First-principles data

When ordered CrS$_{0.5}$Se$_{0.5}$ (space group P3m1, No. 156) is calculated with PW91, the ΔH$_{f}$ is -0.28 eV atom⁻¹.

When Li$_{2}$SnF$_{6}$ (space group P-31m, No. 162) (+0.5% axial strain in the [11-20] direction) is calculated with HSE06, the calculated bandgap is 7.34 eV.

We ran SevenNet-0 (machine-learned potential) on YAlO$_{3}$ (space group I4/mcm, No. 140) and found that its lowest optical-branch frequency at the BZ center (negative for an imaginary mode) is -159.1 cm-1.

We ran EAM (force field) on Fe$_{2}$CoPd$_{2}$Ni$_{3}$ (space group C2/m, No. 12) and found that its arithmetic mean of the Voigt and Reuss shear moduli is 52.37 GPa, its E$_{Hill}$ is 140.8 GPa, its Voigt-Reuss-Hill Poisson ratio ν$_{VRH}$ is 0.344, its v$_{L}$ (polycrystal) is 4.835 km s⁻¹, its transverse wave speed c$_{T}$ in a polycrystalline solid is 2.358 km s⁻¹ and its Debye temperature (elastic) is 341.4 K.

When Mg3ZnO4 (space group R-3m) (-2.25% biaxial strain in the (10-10) plane) is calculated with PBEsol, the cell length a is 3.005 Å, the c is 28.58 Å, the density ρ is 4.591 g/cm^3, the mean nearest-neighbour distance is 2.071 Å, the shortest center-to-vertex distance in the Zn coordination polyhedron is 2.094 Å and the longest center-to-vertex distance in the Zn coordination polyhedron is 2.153 Å.

We ran PBE on GeHf$_{2}$O$_{6}$ (space group C2, No. 5) and found that its calculated bandgap is 4.32 eV.

We ran optB86b-vdW on gamma-CuBr (remark: without LO-TO splitting) and found that its highest optical phonon frequency at Γ is 132 cm-1. Measurements on it find a highest zone-centre phonon of 135 cm⁻¹ (77 K, inelastic neutron scattering).

When CsNiZn$_{3}$F$_{9}$ (space group P-6c2, No. 188) is calculated with PBE+U, the ΔH$_{f}$ is -2.60 eV atom⁻¹.

When Ba$_{2}$FeNbO$_{6}$ (space group P4/mmm, No. 123) (initial space group P4/mmm) is calculated with r²SCAN (remark: not the ground state), the net spin moment is 0.48 μB/atom.

We ran PET-OMAD-S (machine-learned potential) on PbGe$_{4}$Se$_{3}$Te$_{2}$ (space group R3m, No. 160) and found that its bulk modulus K is 39 GPa.

When Cu$_{2}$CdSnO$_{4}$ (space group I4mm, No. 107) (at 15 GPa) is calculated with r2SCAN+D3(BJ), the cell length a is 5.431 Å, the c is 5.916 Å, the density ρ is 8.036 g/cm^3, the mean nearest-neighbour distance is 2.018 Å and the ΔV/V is -12.06 %.

When In$_{3}$Sr (space group P6$_{3}$/mmc, No. 194) is calculated with PET-MAD-S 1.6 (machine-learned potential), the ΔH$_{f}$ is -0.44 eV atom⁻¹.

When Fe$_{12}$Pt$_{3}$Pd (space group I4/mmm, No. 139) (+1% axial strain in the [001] direction) is calculated with EAM (force field), the strain-induced change in total energy is 0.143 meV/atom and the σ (uniaxial, tension positive) is 0.407 GPa.

We ran RPBE on VNbCN (space group P3m1, No. 156) (remark: doubtful: it includes the strain energy of another functional's geometry) and found that its ΔH$_{f}$ is -0.52 eV atom⁻¹.

We ran optB88-vdW on Cs2AuSbCl6 (space group P4/mmm) and found that its calculated bandgap is 0.00 eV.

When In$_{5}$AlAs$_{4}$N$_{2}$ (space group Pmm2, No. 25) is calculated with SevenNet-l3i5 (machine-learned potential) (remark: without LO-TO splitting), the highest optical phonon frequency at Γ is 429 cm-1.

We ran PBE on HgTe (space group P3$_{2}$21, No. 154) and found that its bulk modulus K is 15 GPa. Experimentally, HgTe (zincblende, F-43m) has a bulk modulus of 42.3 GPa.

When MoSiC$_{2}$ (space group P3m1, No. 156) (38% unlike-species pairs, P3m1 ordering) is calculated with PET-MAD-S 1.6 (machine-learned potential), the V/N is 11.5 Å^3/atom.

We ran r²SCAN on GaAlN2 (space group P3m1) and found that its calculated lowest direct bandgap is 3.035 eV.

When LiHAs$_{2}$O$_{6}$ (space group R32, No. 155) is calculated with SevenNet-0 (machine-learned potential) (remark: doubtful: it includes the strain energy of another functional's geometry), the ΔH$_{f}$ is -1.02 eV atom⁻¹.

When Ag$_{2}$CuSn (space group I-4m2, No. 119) is calculated with AM05, the V/N is 16.8 Å^3/atom.

When ordered Ga$_{0.5}$Al$_{0.5}$Sb (space group P3m1, No. 156) is calculated with PBE, the density ρ is 4.687 g/cm^3, the mean nearest-neighbour distance is 2.691 Å, the cell length a is 4.389 Å, the c is 7.227 Å and the mean Sb-site bond distance (CN = 4) is 2.695 Å.

We ran PBEsol on layered perovskite KLaTiO$_{4}$ (at 7.5 GPa) and found that its cell length a is 3.755 Å, its c is 13.05 Å, its density ρ is 5.230 g/cm^3, its mean nearest-neighbour distance is 2.071 Å, its shortest center-to-vertex distance in the K coordination polyhedron is 2.560 Å and its longest center-to-vertex distance in the K coordination polyhedron is 2.661 Å. In the lab, KLaTiO4 (P4/nmm) at ambient pressure shows a = 3.841, c = 13.47 Å (298 K, diffraction).

When ordered Sn$_{0.5}$Si$_{0.5}$O$_{2}$ (space group P321, No. 150) is calculated with MS2, the calculated bandgap is 2.71 eV.

When an isolated sheet of InS (uniaxially strained by +2.4% along a shortest lattice vector) is calculated with r²SCAN, the average electron effective mass is 0.25 m0.

When InN (space group F-43m, No. 216) (+2% axial strain in the [111] direction) is calculated with SCAN, the V/N is 15.7 Å^3/atom. As measured, unstrained InN (P63mc) has a volume of 15.39 Å³/atom (diffraction).

We ran non-SCC DFTB (tight binding) on 2H-SiC (space group P63mc) (+1.5% biaxial strain in the (0001) plane, other dimensions held) (remark: without LO-TO splitting) and found that its highest optical phonon frequency at Γ is 746 cm-1. Experiment gives unstrained SiC (3-layer polytype, F-43m) a highest zone-centre phonon of 795 cm⁻¹ (Raman).

We ran mBJ on NiO (space group R-3m, No. 166) and found that its maximum site-projected spin moment is 1.735 Bohr magnetons. As measured, it has an ordered moment of 2 μB (rhombohedral, for Ni, neutron diffraction).

When InGaPSb (space group Pmm2) is calculated with SevenNet-l3i5 (machine-learned potential), the lowest optical-branch frequency at the BZ center (negative for an imaginary mode) is 73.02 cm-1.

We ran r²SCAN on Ag$_{2}$PdSn (space group Pm, No. 6) and found that its DOS within ~0.2 eV of E$_{F}$ is 0.358 states/eV per atom.

When Tl3CeF6 (space group Fm-3m) is calculated with WC, the calculated bandgap is 0.00 eV.

We ran MACE-MPA-0 (machine-learned potential) on TaCrC$_{2}$ (space group P-6m2, No. 187) and found that its lowest optical-branch frequency at the BZ center (negative for an imaginary mode) is 149.8 cm-1.